Q: What does DFT-HSE06 give for hexagonal Hg3AsS4Cl in P63mc?
A: The theoretical smallest direct band-gap energy Eg,dir is 2.73 eV and the theoretical fundamental gap including spin–orbit effects is 2.27 eV.
Experiment gives Hg3AsS4Cl (P63mc) a band gap of 2.41 eV (optical absorption).

Q: What does r2SCAN+rVV10 give for orthorhombic Rb2PdI3Cl in Amm2?
A: The theoretical energy gap is 1.07 eV.

Task: estimate the DFT-PBE result for rhombohedral CsSbCl6 in R-3.
Answer: ρ 2.79 g/cm3, energy relative to competing phases 14 meV/atom and cohesion energy 2.61 eV/atom

Q: What does DFT-r2SCAN give for Li2MgBr4 in I-42m?
A: The volume is 28.7 A^3/atom.

Task: estimate the r2SCAN+U result for tetragonal Cs3MnF5 in P4/mmm.
Answer: magnetic moment 0.00 Bohr magnetons per atom

Q: What does DFT-PBE give for hexagonal TbMgPd in P-62m (remark: 4f moments left out)?
A: The magnetic moment is 0.00 Bohr magnetons per atom.

Task: estimate the DFT-PBE result for tetragonal U3Sb2N2 in I4/mmm.
Answer: volume 20.8 A^3/atom

Q: What does DFT-r2SCAN give for hexagonal MnWN2 in P63/mmc?
A: The shear modulus G is 137.2 GPa and the Young's modulus is 353 GPa.

Q: What does r2SCAN+rVV10 give for K2AgF6 in I4/mmm?
A: The energy required to liberate one F2 molecule is 1.37 eV per molecule and the relative mass loss Δm/m0 for the first F2 release step is 6.3 %.

Task: estimate the DFT-HSE06 result for orthorhombic NaSb in P212121.
Answer: theoretical energy gap 0.83 eV
In the lab, NaSb (P21/c) shows a band gap of 0.82 eV.

Q: What does DFT-HSE06 give for Cs2BeSiO4 in Cm?
A: The theoretical energy gap is 5.05 eV.

Task: estimate the DFT-r2SCAN result for (SeOCl2)2(Cl2) in P-1.
Answer: clamped-ion dielectric permittivity ε(∞) 3.11